Measurements on Cr2GeC (P63/mmc) find a shear modulus of 80 GPa (ultrasound), a Young's modulus of 245 GPa and a Poisson's ratio of 0.29 (ultrasound). At the DFT-PBE level, chromium germanium carbide MAX phase shows an isotropic shear modulus of 87.6 GPa, an isotropic Young's modulus of 227 GPa, an isotropic Poisson's ratio of 0.294, an elastic constant C11 of 284 GPa, an elastic constant C12 of 129 GPa and an elastic constant C13 of 124 GPa.